Simulation summary

- AuCd-type MoIr: DFT (PBEsol) average volume per atom 14.5 Å³ per atom [measured: volume = 14.64 Å³/atom (diffraction)]
- Cu3Se2 (R32, No. 155), on the lattice of Pd3Se2: r2SCAN meta-GGA average DOS within approximately ±0.2 eV of the Fermi level 1.004 states/eV per atom, intraband plasma frequency ω_p (isotropic average) 2.415 eV, in-plane Drude plasma frequency 2.407 eV, free-carrier plasma energy in the c direction 2.431 eV, ρ × λ (directional average) 14.67 10⁻¹⁶ Ω m², resistivity–mean free path product in the basal plane 16.04 10⁻¹⁶ Ω m²
- Mg2CdZnSe4 (Cm, No. 8): r2SCAN meta-GGA lowest q = 0 optical phonon frequency ν_opt (minus sign if imaginary) 42.49 cm-1, average high-frequency dielectric constant 5.188, zero-frequency electronic refractive index (directional average) 2.278
- Sc2TiSiC (P4/mmm, No. 123): HSE06 hybrid DFT lowest q = 0 optical phonon frequency ν_opt (minus sign if imaginary) 120.0 cm-1
- SrAgIn2Sn (I4mm, No. 107): SevenNet-0 (machine-learned potential) average volume per atom 28.1 Å³ per atom
- MgCdZn2S3Se (Cm, No. 8): optB88-vdW highest phonon frequency at q = 0 for the cell used in the calculation 341.1 cm-1
- RbAuS (Cmcm, No. 63): r2SCAN50 theoretical E_g 5.36 eV
- In7NAs6 (R3m, No. 160): r2SCAN meta-GGA average volume per atom 26.6 Å³ per atom
- SrAl2Ga2S7 (P-1, No. 2): HSE06 hybrid DFT calculated density 2.842 g cm⁻³, mean distance to the closest neighbouring atom 2.300 angstrom, a-axis lattice constant 6.828 angstrom, unit-cell parameter b 9.898 angstrom, lattice constant c 9.899 angstrom, mean interatomic distance between gallium and its 4 nearest neighbouring atoms 2.283 angstrom
- ZrTe2 (R-3m, No. 166), -0.5% biaxial strain in the (0001) plane: BEEF-vdW average volume per atom 33.3 Å³ per atom
- Ag3Cd2BiO6 (C2/m), -2% biaxial strain in the (010) plane: MACE-MPA-0 (machine-learned potential) ΔE vs. the undeformed cell 6.799 meV/atom, avg. in-plane stress (+ = tension) -3.281 GPa
- HfAgGe (P-6m2, No. 187): r2SCAN meta-GGA average DOS within approximately ±0.2 eV of the Fermi level 0.521 states/eV per atom, intraband plasma frequency ω_p (isotropic average) 3.114 eV, in-plane Drude plasma frequency 2.740 eV, free-carrier plasma energy in the c direction 3.752 eV, ρ × λ (directional average) 20.00 10⁻¹⁶ Ω m², resistivity–mean free path product in the basal plane 27.99 10⁻¹⁶ Ω m²